Simulation summary

| compound | space group | case | method | remark | result | measured |
|---|---|---|---|---|---|---|
| ordered CdSe0.5Te0.5 | P3m1 | - | PET-MAD-S 1.6+D3(BJ) (machine-learned potential) | - | formation energy per atom -0.62 eV/atom | - |
| luzonite-type In3GaAs4 | P-43m | - | hybrid DFT (HSE06) | - | calculated bandgap energy 0.58 eV | In0.75Ga0.25As (alloy, F-43m): band gap = 0.57 eV (12 K, band-to-band photoluminescence peak) |
| copper (Cu) | Fm-3m | - | DFT-PBE | - | elastic stiffness constant C44 82.75 GPa | C44 = 75.4 GPa (single crystal, 298 K, adiabatic) |
| intermetallic TaPd3 | Pm-3m | - | PET-OMat-S (machine-learned potential) | - | V/N 15.7 Å3/atom | TaPd3 (I4/mmm): volume = 15.01 Å³/atom (diffraction) |
| spinel tritin tetranitride | Fd-3m | under an applied pressure of 9 GPa | DFT-PBEsol | - | electron effective mass 0.13 mₑ | - |
| L11 CoPt | R-3m | under an applied pressure of 12 GPa | DFT-PBE | - | magnetization M 1.07 μB per atom | CoPt (P4/mmm) at ambient pressure: net moment = 1.2 μB/atom |
| Mn6AlBSb | P-6 | - | DFT (r2SCAN) | - | electronic density of states near the Fermi level (within about 0.2 eV) 0.548 states/eV per atom; spin polarization P close to the Fermi level -25.11 %; largest on-site spin moment 3.215 μ_B | - |
| Li2CuSb (lithium copper antimonide) | F-43m | (001) biaxial strain, ε = -1% | PET-MAD-S 1.6+D3(BJ) (machine-learned potential) | - | strain energy 0.726 meV/atom; average in-plane stress (tensile positive) -0.773 GPa | - |
| tetragonal monostrontium ruthenate | I4/mcm | (001) biaxial strain, ε = +0.75% | PW91 | - | magnetization M 0.32 μB per atom | unstrained SrRuO3 (Pnma): saturation moment per atom = 0.32 μB |
| intermetallic PdAu4Cu3Sn4 | C2/m | under uniaxial strain of -2.4% in the [001] direction | DFT (LDA) | - | electronic density of states near the Fermi level (within about 0.4 eV) 0.320 states/eV per atom; uniaxial stress (+ tensile, − compressive) -3.178 GPa | - |
| MgCu2O3 (magnesium copper oxide) | P4mm | - | DFT (LDA) | - | calculated bandgap energy 0.00 eV | MgCu2O3 (Pmmn): band gap = 1.0 eV |
| ordered SnS0.5Se1.5 | - | isolated sheet | DFT-PBEsol | - | calculated bandgap energy 0.76 eV | - |
| CdHgZn2S4 | P3m1 | - | DFT-PBE | - | unit-cell parameter a 4.015 angstrom; lattice constant c 13.33 angstrom; density 5.105 g/cm3; mean NN distance 2.434 angstrom; shortest bond length from Zn to its first coordination sphere 2.349 angstrom; d_max from Zn to its first coordination shell 2.426 angstrom | - |
| calcium diiodide (CaI2) | Pnnm | under uniaxial strain of +1.6% in the [010] direction | HSE06@PBE | - | calculated bandgap energy 4.58 eV | unstrained CaI2 (P-3m1): band gap = 6.0 eV |
| SiC | P-6m2 | -1% uniaxial strain along [1-100] | LAK | - | electron effective mass 0.46 mₑ | unstrained SiC (alpha, wurtzite, P63mc): electron mass = 0.6 m_e (300 K) |
| HfTi3N4 | C2/m | -3% biaxial strain in the (100) plane | DFT (r2SCAN) | doubtful | strain energy 32.82 meV/atom | - |